DFT results

Within HSE06, BaSr3N2FBr (No. 10) is found to have a formation energy of -1.61 eV atom⁻¹.

A v_Cd^× center (site 2 of 3) in Cd3Hg4ZnTe8 (No. 6) (relative to the pure elements, supercell of 32 atoms) was studied in PBEsol, where its energy of formation equals 2.10 eV.

Cd3Hg2SeTe4 (No. 8) was studied in B1WC, where its calculated band gap Eg equals 0.46 eV.

wurtzite cadmium monosulfide was studied in PBEsol, where its atomic volume equals 24.6 Å3/atom. In the lab, it shows a volume of 25.12 Å³/atom (diffraction).